Calculated properties

* YGaS3 (R3c), at 0.5 GPa: PBE effective mass of electrons 0.50 m_e
* SrCaPb2O6 (Imm2): LDA effective mass of electrons 0.39 m_e
* hexagonal BiIn₃Pd₈ (P-6m2): vdW-DF-C09 volume per atom 17.0 Å3/atom
* orthorhombic Ti₂ZrHfO₈ (C222): SevenNet-0+D3(BJ) (machine-learned potential) formation energy -3.26 eV/atom
* GeSi2C2Sn (Imm2): optB88-vdW (remark: doubtful: it includes the strain energy of another functional's geometry) formation energy 0.26 eV/atom
* tetragonal Zn₂Co₂Er (P4/nmm): PBE formation energy -0.11 eV/atom
* trigonal GaIn₃Se₂S₂ (P3m1), pressurized to 3 GPa: LDA calculated smallest direct gap 0.484 eV
* A15 PtMo₃: PET-OMat-S (machine-learned potential) softest optical mode frequency at q = 0 (negative if unstable) 88.85 cm⁻¹
* monoclinic TiZr₂N₃ (P2/m): PET-OMat-S (machine-learned potential) (remark: without LO-TO splitting) maximum zone-center phonon frequency (no LO-TO splitting) 575 cm⁻¹
* orthorhombic PbSO₄ (Pmn2₁): HSE06@PBE calculated smallest direct gap 5.464 eV
* AuCu3-type YIn3 (Pm-3m): r2SCAN volume per atom 24.6 Å3/atom; vs lab value: volume = 24.33 Å³/atom (diffraction)
* cubic OsGe (P2₁3), (111) biaxial strain, ε∥ = +1.6%, ε⊥ = 0: PET-OMAD-S+D3(BJ) (machine-learned potential) (remark: without LO-TO splitting) maximum zone-center phonon frequency (no LO-TO splitting) 312 cm⁻¹
* 4H-Si (P6₃/mmc): TPSS volume per atom 20.2 Å3/atom; vs lab value: Si (Fd-3m): volume = 20.02 Å³/atom (diffraction)
* cubic SnPdCe (F-43m): PBEsol calculated energy gap 0.19 eV
* orthorhombic ZnCdF₄ (Cmmm): PBEsol volume per atom 13.4 Å3/atom
* rhombohedral Zr₂Hf₃N₅ (R-3m): r2SCAN volume per atom 11.7 Å3/atom
* Ti8Si5Ge3 (P2/m), +1.5% biaxial strain in the (001) plane: PET-MAD-S 1.6 (machine-learned potential) volume per atom 15.3 Å3/atom
* monoclinic Cd₃ZnS₄ (Cm), P1 chemical order, 46% hetero-pairs: r2SCAN total-energy difference E − E(ordered Cm) -6.744 meV per atom
* trigonal SnAu₂InAg (P3m1): TPSS average DOS within approximately ±0.2 eV of the Fermi level 0.348 states/eV per atom
* rhombohedral GaSbTe₃ (R3m): PBE+D3(BJ) volume per atom 28.6 Å3/atom
* orthorhombic TiSiO₄ (Cmmm), +3% (001) biaxial strain: PET-MAD-S 1.6 (machine-learned potential) (remark: without LO-TO splitting) maximum zone-center phonon frequency (no LO-TO splitting) 817 cm⁻¹
* chalcopyrite MgSiN₂, +2% uniaxial deformation along [110]: PET-OMAD-S+D3(BJ) (machine-learned potential) softest optical mode frequency at q = 0 (negative if unstable) 279.6 cm⁻¹
* AlN (Fm-3m), at 3 GPa: PW91 orientationally averaged effective hole mass (harmonic average) 0.578 m_e
* Zn2SnSiO6 (R3): PBEsol effective mass of electrons 0.25 m_e
* trigonal CdGeN₂ (P3m1): PET-MAD-S 1.6 (machine-learned potential) formation energy 0.20 eV/atom
* InBiS₃, 2D form: PBEsol electron affinity (EA) 4.78 eV
* NaLaTi2O6 (Amm2), +2.4% biaxial strain in the (010) plane, other dimensions held: PBEsol total energy per atom referenced to zero strain 15.42 meV per atom, average in-plane stress (σxx + σyy)/2 (tensile > 0) 8.447 GPa
* B2 RuAl (Pm-3m): PBE volume per atom 13.6 Å3/atom; vs lab value: volume = 13.39 Å³/atom (diffraction)
* orthorhombic TiWGe₂ (Pmm2), -2.25% uniaxial deformation along [001], cell otherwise fixed: r2SCAN+rVV10 average DOS within approximately ±0.2 eV of the Fermi level 0.386 states/eV per atom, avg. Fermi velocity vF 6.405 10⁵ m/s
* trigonal InYN₂ (P3m1): PBE VRH shear modulus G 38.10 GPa, polycrystalline Young's modulus (Hill) 102.4 GPa, stiffness matrix element C11 179.4 GPa, stiffness matrix element C12 94.17 GPa, stiffness matrix element C13 87.34 GPa
* rhombohedral ZnMgGe₂O₆ (R3), -2% (0001) biaxial strain: rigid-ion Morse (force field) total energy per atom referenced to zero strain 12.26 meV per atom, average in-plane stress (σxx + σyy)/2 (tensile > 0) -10.26 GPa
* orthorhombic VTa₂CN₂ (Amm2): PET-OMat-S (machine-learned potential) (remark: without LO-TO splitting) maximum zone-center phonon frequency (no LO-TO splitting) 724 cm⁻¹